Calculated properties

Q: What does r²SCAN give for Sr$_3$N$_2$ (P$\bar{3}$m1, #164)?
A: The volume is 25.1 Å³/atom.

Q: What does r²SCAN give for Au2RhIn (P4/mmm)?
A: The volume is 17.2 Å³/atom.

Q: What does r²SCAN+rVV10 give for SnHgAg$_2$Se$_2$S$_2$ (C2, #5)?
A: The volume is 25.8 Å³/atom.

Q: What does r²SCAN give for CoMnB$_3$ (Cmcm, #63)?
A: The volume is 7.8 Å³/atom.

Q: What does r²SCAN+U give for Mo$_3$Fe$_2$AgO$_{12}$ (P$\bar{1}$, #2)?
A: The volume is 14.3 Å³/atom.

Q: What does MS2 give for GaCuHf (P6$_3$/mmc, #194)?
A: The volume is 15.7 Å³/atom.

Q: What does r²SCAN give for Li6AgCd2 (R-3m)?
A: The volume is 17.4 Å³/atom.

Task: estimate the r²SCAN result for Hf3TiC4 (Cmmm).
Answer: volume 11.9 Å³/atom

Q: What does r²SCAN give for ordered Sr$_{0.5}$Ca$_{0.5}$F$_2$ (Cmc2$_1$, #36)?
A: The volume is 16.1 Å³/atom.

Q: What does r²SCAN give for Sc$_2$MgO$_4$ (Fd$\bar{3}$m, #227)?
A: The volume is 11.9 Å³/atom.

Task: estimate the r²SCAN+U result for Cu3Co3Te2O12 (I213).
Answer: volume 11.0 Å³/atom

Task: estimate the r²SCAN result for AlNb$_2$C MAX phase.
Answer: volume 14.6 Å³/atom

Q: What does r²SCAN+rVV10 give for V$_8$MgO$_{20}$ (Pm, #6)?
A: The volume is 12.2 Å³/atom.

Q: What does r²SCAN give for Nd2Mn3Cu9As7 (P-6)?
A: The volume is 16.0 Å³/atom.
As measured, Nd2Mn3Cu9As7 (P-6) has a volume of 16.05 Å³/atom (173 K, diffraction).

Q: What does r²SCAN+rVV10 give for Sr2PdGa (R3m)?
A: The volume is 33.3 Å³/atom.

Q: What does r²SCAN give for Ti4Zn2O (Fd-3m)?
A: The volume is 13.7 Å³/atom.

Q: What does r²SCAN give for chalcopyrite MgGeAs$_2$?
A: The volume is 24.6 Å³/atom.

Q: What does r²SCAN give for CoSn4 (Ccce)?
A: The volume is 22.4 Å³/atom.

Task: estimate the r²SCAN result for Ti4MoCo (P3m1).
Answer: volume 15.4 Å³/atom

Q: What does r²SCAN+rVV10 give for wurtzite LiCl?
A: The volume is 20.1 Å³/atom.
In the lab, LiCl (Fm-3m) shows a volume of 17.00 Å³/atom (diffraction).

Q: What does r²SCAN give for ordered ZnSiAs$_{1.5}$P$_{0.5}$ (C2, #5)?
A: The volume is 20.8 Å³/atom.

Q: What does r²SCAN give for Mn3FeS6 (R-3)?
A: The volume is 17.7 Å³/atom.

Q: What does r²SCAN give for chalcopyrite AlAgTe$_2$?
A: The volume is 30.7 Å³/atom.
When it is measured, the volume is 29.31 Å³/atom (diffraction).

Q: What does r²SCAN give for WLaN$_3$ (R3c, #161)?
A: The volume is 13.0 Å³/atom.

Q: What does r²SCANh give for MgSrBaTeO$_6$ (F$\bar{4}$3m, #216)?
A: The volume is 12.9 Å³/atom.

Task: estimate the HSEsol result for PdAg$_2$O$_2$ (Immm, #71).
Answer: volume 13.3 Å³/atom
When PdAg2O2 (Immm) is measured, the volume is 13.56 Å³/atom (diffraction).

Task: estimate the r²SCAN result for AgTlO$_2$ (R$\bar{3}$m, #166).
Answer: volume 16.3 Å³/atom

Q: What does r²SCAN give for MnCuCs$_2$Cl$_6$ (C2/m, #12)?
A: The volume is 28.1 Å³/atom.

Task: estimate the r²SCAN result for Sc$_5$SbTe$_5$ (Cm, #8) (non-spin-polarized).
Answer: volume 27.4 Å³/atom

Q: What does r²SCAN+rVV10 give for orthorhombic SiAs$_2$?
A: The volume is 23.3 Å³/atom.
As measured, SiAs2 (Pa-3) has a volume of 18.21 Å³/atom (diffraction).

Task: estimate the r²SCAN result for Ru$_5$WSi$_4$ (P4/mmm, #123).
Answer: volume 12.8 Å³/atom

Task: estimate the r²SCAN result for RhNi$_{15}$Fe$_4$ (P4/mmm, #123).
Answer: volume 11.0 Å³/atom